formula & symmetry & theory & result & measured \\
\hline
orthorhombic barium dibromide & Pnma & revPBE & mean atomic volume 38 Å3/atom & volume = 33.90 Å³/atom (diffraction) \\
melilite-type Sr2CdGe2OS6 & - & rev-vdW-DF2 & enthalpy of formation -1.3 eV per atom & - \\